Within HSE06, rhombohedral Mg<sub>2</sub>P<sub>2</sub>Se<sub>6</sub> in R-3 is found to have a calculated band-gap energy of 3.01 eV.

monoclinic RbSH in P2<sub>1</sub>/m was studied in r2SCAN+rVV10, where its calculated band-gap energy equals 3.65 eV.

trigonal ZnTaO<sub>3</sub> in P-31m was studied in HSE06, where its calculated band-gap energy equals 2.39 eV.

monoclinic Sr<sub>4</sub>V<sub>4</sub>O<sub>11</sub> in C2 was studied in HSE06, where its calculated band-gap energy equals 2.64 eV.

rhombohedral Al<sub>2</sub>SbP in R3m was studied in HSE06, where its calculated band-gap energy equals 1.11 eV.

Within r²SCAN, hexagonal Sc<sub>2</sub>Cu<sub>17</sub> in P6<sub>3</sub>/mmc is found to have a calculated band-gap energy of 0.00 eV.

Within HSEsol, zinc-blende GaP in F-43m is found to have a calculated band-gap energy of 2.14 eV. Experimentally, it has a band gap of 2.2 eV (surface-barrier photoresponse).

Within HSE06, tetragonal Ca<sub>4</sub>OF<sub>6</sub> in P4<sub>2</sub>/nmc is found to have a calculated band-gap energy of 6.46 eV.